Simulation summary

tetragonal InGa2AlSb4 (space group I-4) by DFT-PBEsol => ΘD (elastic) 242.8 K
orthorhombic CdBe3S3Se (space group Pmm2) by DFT-HSE06 => formation energy per atom -0.94 eV atom⁻¹
trigonal HfMo2Si3C6 (space group P3m1) by OFR2 (remark: doubtful: it includes the strain energy of another functional's geometry) => formation energy per atom 0.02 eV atom⁻¹
Mg6SeS2Te3 (space group P31m), -0.5% biaxial strain in the (0001) plane by r²SCAN0 => theoretical minimum direct band gap 3.437 eV
NbMoRuCo (space group F-43m), +1.2% uniaxial strain along [111] by DFT-PBEsol (remark: doubtful) => density of states within about 0.2 eV of the Fermi energy 1.543 states/eV per atom, atomic orbital magnetic moment (most magnetic element) 0.039 μB, applied uniaxial stress (σ > 0 for tension) 1.123 GPa
monoclinic BaSrMg4O6 (space group C2/m) by DFT-HSE06 => theoretical energy band gap 3.68 eV
cubic TaRhCu4 (space group F-43m) by DFT-PBEsol => lowest optical phonon frequency at Γ (imaginary shown as negative) 98.73 cm-1
tetragonal La2NiSnO6 (space group P4/mmm), at a pressure of 6 GPa by DFT-r2SCAN => max. atomic spin moment ms 1.668 μB
tetragonal mercury sulfide (HgS) (space group P4_2/mnm) by DFT-HSE06 => theoretical energy band gap 0.53 eV [lab value: HgS (α (trigonal)): band gap = 2.0 eV]
niobium (Nb), biaxially strained by +1.6% in the (110) plane by MACE-MPA-0 (machine-learned potential) => average volume per atom 18.3 Å^3/atom [lab value: unstrained Nb (Im-3m): volume = 18.07 Å³/atom (diffraction)]
cubic LiPt3 (space group Pm-3m), lattice fixed to that of ErPt3 by DFT-HSE06 (remark: doubtful) => density of states within about 0.2 eV of the Fermi energy 0.484 states/eV per atom, avg. Fermi velocity vF 6.763 10⁵ m/s
trigonal Ru4IrCo (space group P3m1), -2.4% strain along the [11-20] axis, no transverse cell relaxation by PET-OMat-S (machine-learned potential) => energy relative to the unstrained structure 12.69 meV/atom, applied uniaxial stress (σ > 0 for tension) -13.25 GPa
hexagonal Os6BSi2 (space group P-62m) by DFT-HSE06 => lowest optical phonon frequency at Γ (imaginary shown as negative) 75.95 cm-1
Ce2CoRuSi2 (space group P-4m2) by PBEsol+SOC => net magnetization 0.24 Bohr magnetons per atom
monoclinic BaTa3O8 (space group P2_1/m) by DFT-r2SCAN (remark: doubtful: it includes the strain energy of another functional's geometry) => formation energy per atom -3.01 eV atom⁻¹
orthorhombic silver indium telluride (AgInTe2) (space group Pca2_1) by HLE17 => onset of the high-absorption region (α ≥ 10/μm) 1.469 eV, reflectance at 589 nm 26.76 %, real part of the complex refractive index at 589 nm 2.772, optical constant k at λ = 589 nm 0.954, real part of the complex refractive index at 193 nm 1.679, optical constant k at λ = 193 nm 1.887 [lab value: AgInTe2 (chalcopyrite, I-42d): refractive index = 3.4]
Nb5Mn4Rh (space group P4/mmm) by PET-OMat-S (machine-learned potential) => average volume per atom 14.8 Å^3/atom
rhombohedral CoRh3As4S4 (space group R3) by DFT-HSE06 (remark: doubtful) => effective mass of electrons 0.54 m0
monoclinic CuHg2GaSe3S (space group Cc) by DFT-r2SCAN => ΔE relative to the Cm ordered structure (67% unlike pairs) -2.507 meV/atom
orthorhombic MgZn3STe3 (space group Amm2), uniaxially strained by -1% along [100] by DFT-PBEsol => directionally averaged hole effective mass (harmonic mean) 0.218 m0, energy relative to the unstrained structure 0.529 meV/atom, applied uniaxial stress (σ > 0 for tension) -0.583 GPa
trigonal Re2SnS6 (space group P3m1) by r²SCAN+D3(BJ) => average volume per atom 19.5 Å^3/atom
trigonal PdRu6Sn4 (space group P3m1) by AM05+SOC => net magnetization 0.01 Bohr magnetons per atom
monoclinic C18H8N4O2 (space group C2/m), at a pressure of 0.5 GPa by rVV10 => directionally averaged hole effective mass (harmonic mean) 1.799 m0
orthorhombic niobium arsenide (NbAs) (space group Cmcm) by SevenNet-0 (machine-learned potential) => compression modulus 157 GPa [lab value: NbAs (tetragonal, I41md): bulk modulus = 179.6 GPa (powder, 300 K, high-pressure XRD)]